DFT results

- Ti-Pd-Zn compound TiPd2Zn3 in P4mm, tetragonal: LDA (VWN) density of states N(E) averaged over approximately EF ± 0.2 eV 0.626 states/eV per atom, spin polarisation of the electronic states near the Fermi level -5.35 %, maximum spin magnetic moment on a single atom 0.324 μ_B
- B20 NiSi in P213: DFT-r2SCAN ν_VRH 0.384, longitudinal sound velocity vl (polycrystalline) 6.462 km s⁻¹, polycrystalline transverse sound velocity 2.803 km s⁻¹, ΘD (elastic) 422.2 K [lab value: NiSi (Pnma): Debye temperature = 497 K (single crystal, calorimetric, T^3 term of the low-temperature specific heat)]
- LiZrRhPb in F-43m: PET-OMAD-S+D3(BJ) (machine-learned potential) enthalpy of formation -0.60 eV atom⁻¹
- LiH (lithium hydride) in R3m, rhombohedral, -3% biaxial strain in the (0001) plane: r²SCAN+D4 atomic volume 7.6 Å³ per atom [lab value: unstrained LiH (Fm-3m): volume = 8.16 Å³/atom (diffraction)]
- MgIrCuAl in F-43m: DFT-PBEsol atomic volume 13.8 Å³ per atom
- Yb-Ni-Zn compound YbNi4Zn in F-43m, cubic: HSEsol (remark: doubtful) net magnetic moment μ 0.23 Bohr magnetons per atom
- Gd3RbTl2S6 (gadolinium rubidium thallium sulfide) in C2/m, monoclinic: DFT-PBEsol ν_VRH 0.258, longitudinal sound velocity vl (polycrystalline) 3.705 km s⁻¹, polycrystalline transverse sound velocity 2.116 km s⁻¹, ΘD (elastic) 236.3 K
- AlSiS in R-3m, -0.75% biaxial strain in the (0001) plane: r²SCAN+D3(BJ) strain along the (0001) plane normal 0.495 %
- In-Sn compound In3Sn in I4/mmm, tetragonal: optB88-vdW (remark: doubtful) density of states N(E) averaged over approximately EF ± 0.2 eV 0.469 states/eV per atom
- MgCd2Zn3Te6 (magnesium cadmium zinc telluride) in Cm, monoclinic: MACE-MPA-0+D3(BJ) (machine-learned potential) atomic volume 31.5 Å³ per atom
- Zr3HfCN3 in Pmm2, orthorhombic: DFT-PBEsol K0 264 GPa
- Ti2W2C3 (titanium tungsten carbide) in Imm2, orthorhombic: PET-OMat-S (machine-learned potential) atomic volume 11.4 Å³ per atom